Computed values

## CuPt-ordered Ga2PAs [R3m]
SevenNet-0+D3(BJ) (machine-learned potential) results
volume per atom: 21.4 Å3/atom

## Cu [Fm-3m]
DFT-PBEsol results
volume per atom: 11.3 Å3/atom
experiment: volume 11.50 Å³/atom (diffraction)

## Zn4SeO3 [Amm2]
DFT-PBE results
volume per atom: 15.4 Å3/atom

## SiO2 [P6322]
DFT-PBEsol results
volume per atom: 15.3 Å3/atom
experiment: SiO2 (P3221): volume 12.54 Å³/atom (diffraction)

## rocksalt AlP [Fm-3m]
DFT-PBE results
volume per atom: 16.4 Å3/atom

## monoclinic Cu2GeS3
PET-OMAD-S (machine-learned potential) results
volume per atom: 17.9 Å3/atom

## ZnHfSb2 [R3m]
DFT-PBE results
volume per atom: 32.1 Å3/atom

## WMn [Cmm2]
MACE-MPA-0 (machine-learned potential) results
volume per atom: 13.9 Å3/atom

## hcp Ti
MACE-MPA-0 (machine-learned potential) results
volume per atom: 17.3 Å3/atom
experiment: volume 17.66 Å³/atom (diffraction)

## AgLiCl2 [R-3m]
PET-MAD-S 1.6 (machine-learned potential) results
volume per atom: 19.3 Å3/atom

## ordered In0.25Ga0.75Sb [Amm2]
PBE+D3(BJ) results
volume per atom: 30.8 Å3/atom

## GeSi2O6 [C2]
rigid-ion Morse (force field) results
volume per atom: 13.7 Å3/atom

## ordered Ga0.5Al0.5As [Cm]
DFT-PBEsol results
volume per atom: 22.8 Å3/atom

## A-type Y2O3 [P-3m1]
PET-OMAD-S (machine-learned potential) results
volume per atom: 13.2 Å3/atom
experiment: Y2O3 (Ia-3): volume 15.07 Å³/atom (298 K, diffraction)

## HfNbS4 [P2/m]
rev-vdW-DF2 results
volume per atom: 20.4 Å3/atom

## β-Ga2Se3 [Cc]
DFT-PBEsol results
volume per atom: 24.5 Å3/atom
experiment: volume 24.56 Å³/atom (diffraction)

## ordered Sn0.5Si0.5O2 [Cmmm]
rigid-ion Morse (force field) results
volume per atom: 10.1 Å3/atom

## MnCoP [P-62m]
DFT-PBEsol results
volume per atom: 10.8 Å3/atom
experiment: MnCoP (Pnma): volume 11.63 Å³/atom (diffraction)

## AlIn5P5As [P1]
DFT-PBE results
volume per atom: 25.9 Å3/atom

## NbAl5 [P6322]
DFT-PBE results
volume per atom: 16.4 Å3/atom

## SbNbO4 [Pmn21]
MACE-MPA-0+D3(BJ) (machine-learned potential) results
volume per atom: 15.8 Å3/atom
experiment: SbNbO4 (Pna21): volume 13.47 Å³/atom (diffraction)

## ScAl3N4 [P-43m]
MACE-MPA-0 (machine-learned potential) results
volume per atom: 11.6 Å3/atom

## MgCd2SeTe2 [P3m1]
PET-MAD-S 1.6 (machine-learned potential) results
volume per atom: 32.3 Å3/atom

## V4Fe4BiAs3 [P-43m]
SevenNet-l3i5 (machine-learned potential) results
volume per atom: 15.1 Å3/atom